Simulation summary

DFT (PBEsol) predicts that Ga3Al3P5As [P1, #1] has an empirically predicted hardness HV of 7.186 GPa, a longitudinal wave velocity of the polycrystalline aggregate of 6.494 km s⁻¹, a speed of sound (shear waves, polycrystal) of 3.699 km s⁻¹ and a Debye temperature (elastic) of 445.9 K.
HSE06 hybrid DFT gives a neutral Te vacancy (site 4 of 5) in Zn8SeTe7 [Cm] (32-atom cell) a computed widest band gap in the vicinity of the Fermi level of 1.932 eV and a computed ε(lowest unoccupied) − ε(highest occupied) of 1.932 eV.
r2SCAN meta-GGA predicts that NiRh2Pd2 [Cm, #8] has a density of states within about 0.4 eV of the Fermi energy of 1.159 states/eV per atom, a spin polarization P close to the Fermi level of -27.77 %, a maximum spin magnetic moment on a single atom of 1.141 μB and an energy of mixing ΔE_mix (reference states: Rh4Ni and Pd4Ni, both in space group I4/m) of 50.01 meV per atom.
HSE06 hybrid DFT gives Cr-site Ta in C11b AlCr2 [I4/mmm, #139] (1 in 18) a density of states within about 0.4 eV of the Fermi energy of 0.473 states/eV per atom.
HSE06 hybrid DFT predicts that a neutral Al vacancy (site 5 of 5) in GaAl5As5Sb [Pm] (48-atom cell, from the pure elements) (remark: doubtful: it includes the strain energy of another functional's geometry) has an energy of formation of 4.35 eV.
OFR2 gives In2Ga2SeTe3 [Cm] a density of states within about 0.4 eV of the Fermi energy of 0.398 states/eV per atom.
r2SCAN meta-GGA predicts that InLaOSe2 [Aem2, #39] has a cell parameter a of 13.41 Å, a b-axis length of 5.832 Å and a cell parameter along the c axis of 5.928 Å.
SevenNet-0 (machine-learned potential) gives SnLi4SiS6 [P1, #1] a GH of 12.25 GPa, a Young's modulus (Voigt–Reuss–Hill average) of 31.99 GPa, a maximum zone-centre vibrational frequency of the computational cell of 531.1 cm⁻¹, an energy of mixing ΔE_mix (reference states: Li2SiS3 and Li2SnS3, both in space group Cc) of 1.111 meV per atom, a Poisson's ratio from the Hill-averaged bulk and shear moduli of 0.306 and a longitudinal wave velocity of the polycrystalline aggregate of 4.300 km s⁻¹.
rev-vdW-DF2 predicts that RuFe5Ti3Si3 [Imm2, #44] has an energy of mixing ΔE_mix (reference states: TiFe2Si and TiRu2Si, both in space group Fm-3m) of 20.11 meV per atom.
r2SCAN meta-GGA predicts that Ga-site Al in GaLa3 [P63/mmc, #194] (1 in 6) has a density of states within about 0.4 eV of the Fermi energy of 0.995 states/eV per atom.
HSEsol predicts that neutral interstitial Mg in AgMgBa [I4/mmm, #139] (30-atom cell) has a density of states within about 0.4 eV of the Fermi energy of 0.650 states/eV per atom.
HSE06 hybrid DFT predicts that Pd5V4 [I4/mmm, #139] has a density of states within about 0.2 eV of the Fermi energy of 0.715 states/eV per atom.
HSE12s predicts that the (110) surface of BaYAgSe3 [Cmcm] (12.1 Å film) has an electron affinity of 2.87 eV.
r2SCAN meta-GGA gives neutral antisite La on the Pd sublattice in PdLa2As2 [P63/mmc, #194] (30-atom cell, from the pure elements) an energy of formation of 2.55 eV.
MACE-MPA-0+D3(BJ) (machine-learned potential) gives the (11-20) surface of Ga4CdSb4S [R3m, #160] (6.4 Å film) a surface energy per unit area of 0.61 J m-2.
r2SCAN meta-GGA gives RuTiSrBaO6 [F-43m, #216] a D_calc of 6.291 g cm⁻³, an average nearest-neighbor distance ⟨dNN⟩ of 2.136 Å, a cell parameter a of 7.916 Å, a mean separation ⟨d⟩ between strontium and its 12 closest neighbors of 2.799 Å and a mean separation ⟨d⟩ between barium and its 12 closest neighbors of 2.799 Å.
r2SCAN meta-GGA gives CuFrAs [C2/m, #12] a shortest nearest-neighbor distance of 2.323 Å.
DFT (PBEsol) gives neutral antisite Hf on the Bi sublattice in Bi2GaHf6 [P-62m, #189] (27-atom cell, from the pure elements) an energy of formation of 2.25 eV.
mBEEF gives elpasolite UNaCs2Cl6 a maximum spin magnetic moment on a single atom of 2.931 μB.
DFT (PBEsol) predicts that the (10-10) surface of Eu2PBr [R-3m, #166] (7.3 Å film) has a density of states within about 0.2 eV of the Fermi energy of 1.831 states/eV per atom, a spin polarization P close to the Fermi level of 99.84 % and a maximum spin magnetic moment on a single atom of 6.914 μB.
mTASK predicts that a neutral K vacancy (10-fold site) in K5AuO2Te [P4/mmm] (36-atom cell) has a M_tot per cell of 1 μB and a maximum spin magnetic moment on a single atom of 0.117 μB.
HSE06 hybrid DFT gives CdBe2Se3 [Fdd2, #43] a computed energy gap of 3.40 eV.
HSE12s gives the (0001) surface of Ti3In2 [R-3m] (4.9 Å film) a computed energy gap of 0.00 eV.
MS-PBEl predicts that V substituting for Zr (13-fold site) in Zr3AgZn2 [P4/mmm] (1 in 12) (remark: doubtful: it includes the strain energy of another functional's geometry) has a substitutional energy of 0.87 eV.
r2SCAN meta-GGA predicts that a neutral interstitial H atom in InZnAu14 [P4/mmm, #123] (32-atom cell) has a density of states within about 0.4 eV of the Fermi energy of 0.288 states/eV per atom.
HSE06 hybrid DFT predicts that O-site S (site 2 of 2) in 6H-FeBaO3 (1 in 18) (remark: doubtful: the cells may differ in a second way, such as a distortion that only some of them made, so their differences needn't come from the stated change) has a density of states within about 0.4 eV of the Fermi energy of 0.014 states/eV per atom, a M_tot per cell of 22 μB and a maximum spin magnetic moment on a single atom of 3.949 μB.
LAK gives Pd5YSi [P4/mmm, #123] a density of states within about 0.4 eV of the Fermi energy of 0.164 states/eV per atom.
DFT (PBEsol) predicts that NaAuC2 [P4/mmm] has a GH of 25.63 GPa, a Young's modulus (Voigt–Reuss–Hill average) of 66.00 GPa, a c11 of 39.14 GPa, a c12 of 14.72 GPa, a c13 of 4.68 GPa and a c33 of 571.0 GPa.
HSE06 hybrid DFT predicts that Sb-site Ga in HgSbAs [P3m1, #156] (1 in 9) has a substitutional energy of -0.35 eV.
SevenNet-0 (machine-learned potential) gives TaYN2O [Pmc21, #26] an atomic volume of 12.6 Å³ per atom.
r2SCAN+rVV10 predicts that Ga substituting for Cu in orthorhombic CuGeO3 [Pmma] (1 in 6) (remark: not the ground state) has a computed widest band gap in the vicinity of the Fermi level of 0.897 eV and a computed ε(lowest unoccupied) − ε(highest occupied) of 0.000 eV. In experiments on undoped CuGeO3 (Pmma), the optical gap is 3.5 eV (roughly, at an unstated temperature, from the absorption edge).
DFT (PBEsol) gives Sc5ZrIn4 [P4/mmm] a density of states within about 0.2 eV of the Fermi energy of 0.875 states/eV per atom.